With HSE06, we obtain for the I_Se defect (site 3 of 3) in CdSe₃Zn₂ (space group Cc, No. 9) (1 in 18) a calculated widest gap near the Fermi level of 1.827 eV and a calculated gap between filled and empty levels of 0.000 eV.
With HSE06+D3(BJ), we obtain for a neutral S vacancy in LuSBr (space group Pmmn) (24-atom cell) a calculated widest gap near the Fermi level of 2.538 eV and a calculated gap between filled and empty levels of 1.254 eV.
Calculations on Cd₂HgTe₄Zn (space group Amm2, No. 38) with TM yield a calculated widest gap near the Fermi level of 0.526 eV and a calculated gap between filled and empty levels of 0.526 eV.
With HSE06, we obtain for the Bi_Se defect (next to 5 Cd and 1 Mg) in Cd₂MgSe₃ (space group C2/m, No. 12) (1 in 18) a calculated widest gap near the Fermi level of 0.244 eV and a calculated gap between filled and empty levels of 0.000 eV.
Calculations on Ba₃O₉SrTa₂ (space group P3̄m1, No. 164) with HISS yield a calculated widest gap near the Fermi level of 5.731 eV and a calculated gap between filled and empty levels of 5.731 eV.
Calculations on the Pb_Hg defect in metacinnabar (mercury sulfide) (6.25% Pb) with M06-2X yield a calculated widest gap near the Fermi level of 2.849 eV and a calculated gap between filled and empty levels of 2.849 eV. Measurements on HgS (F-43m) find an optical gap of 0.54 eV (film, absorption edge from transmission and reflection).
With HSE06, we obtain for LuNbO₈Si₂ (space group I4̄, No. 82) a calculated widest gap near the Fermi level of 4.350 eV and a calculated gap between filled and empty levels of 4.350 eV.
Calculations on S substituting for P (site 3 of 4) in In4Al3P4As3 (space group Cm) (1 in 12) with MGGAC yield a calculated widest gap near the Fermi level of 1.625 eV and a calculated gap between filled and empty levels of 0.000 eV.